{"compound": "InVO4", "space_group": "Cmcm", "measured": "a = 5.758, b = 8.53, c = 6.587 Å (powder X-ray diffraction, on the paper's own axes); InVO4 (phase not stated): density 4.61 g/cm³ (crystalline phase)", "method": "PBEsol", "density [g/cm³]": 4.675, "mean NN distance [angstrom]": 1.780, "a [angstrom]": 5.745, "unit-cell edge length b [angstrom]": 8.547, "c-axis length [angstrom]": 6.648, "minimum nearest-neighbour distance for In [angstrom]": 2.137}